DFT results

When a neutral Vac_{In} center (site 4 of 4) in ordered In0.625Ga0.375N in P-4, tetragonal (32-atom cell) is calculated with PBE, the average outward relaxation of the first-neighbor shell around the defect is 0.169 Å and the largest host-atom relaxation distance is 0.171 Å.

We ran PBE on the (10-10) surface of K2O7Pb2Si2 in P-3, trigonal (14.9 Å film) and found that its E_vac − E_CBM is 1.60 eV.

We ran PBEsol+D3(BJ) on the (010) surface of ordered Mg0.5Cd0.5Se in Pmn2_1, orthorhombic (8.5 Å film) and found that its ionization energy is 6.22 eV.

When the (10-10) surface of C3Ti2Zr in P-3m1, trigonal (11.0 Å film) is calculated with r2SCAN (remark: doubtful: it includes the strain energy of another functional's geometry), the surface energy γ is 4.10 J/m^2.

When a Ge_{Ga} center in GaIn2SeTe2 in P3m1, trigonal (1 in 4) is calculated with MACE-MPA-0 (machine-learned potential), the ΔE_sub is 0.37 eV.

We ran PBE on delafossite silver indium oxide and found that its a is 3.337 Å and its lattice parameter c is 19.10 Å. Experimentally, it has a = 3.276, c = 18.875 Å (3-layer polytype, powder X-ray diffraction).

When the (11-20) surface of ordered In0.5Ga0.5As0.5P0.5 in P3m1, trigonal (8.3 Å film) is calculated with PET-MAD-S 1.6 (machine-learned potential), the surface energy γ is 0.60 J/m^2.

We ran PBEsol on the (010) surface of tantalum pentoxide in Cmmm, orthorhombic (19.5 Å film) and found that its ionization energy is 5.64 eV.

When a neutral Cu-on-Au antisite in AuCu2 in P-3m1 (27-atom cell, Cu-rich) is calculated with PET-OMat-S (machine-learned potential), the ΔE_f is -0.04 eV.

When a neutral Se_{S} center in ordered GeS0.5Se0.5 in Pmn2_1, orthorhombic (32-atom cell) is calculated with rev-vdW-DF2, the average outward relaxation of the first-neighbor shell around the defect is 0.082 Å and the largest host-atom relaxation distance is 0.088 Å.

We ran PBE+D3(BJ) on a two-dimensional crystal of bismuth sulfide in R-3m, rhombohedral (2 layers) and found that its E_vac − E_CBM is 5.31 eV.

We ran optB88-vdW on the (10-10) surface of Pb2SeSnTe2 in P-3m1, trigonal (15.7 Å film) and found that its ionization energy is 4.65 eV.

When Fe6GeSi5Zr in P-6m2, hexagonal is calculated with LDA (remark: not the ground state), the average DOS within approximately ±0.4 eV of the Fermi level is 0.957 states/eV per atom, the spin polarization P close to the Fermi level is -43.12 % and the highest spin moment of any atom is 1.061 Bohr magnetons.

We ran r2SCAN on the (11-20) surface of PdPtF6 in R-3 (13.2 Å film) (remark: doubtful: it includes the strain energy of another functional's geometry) and found that its surface energy γ is 0.52 J/m^2.

We ran optB88-vdW on CoFeNi in P3m1, trigonal and found that its net spin moment is 1.51 μB/atom. When Fe0.333Co0.333Ni0.333 (alloy, Fm-3m) is measured, the saturation moment per atom is 1.702 μB (5 K, SQUID magnetometry).

When SnSSe in Cm is calculated with PET-OMat-S+D3(BJ) (machine-learned potential), the ΔE_f is -0.46 eV/atom.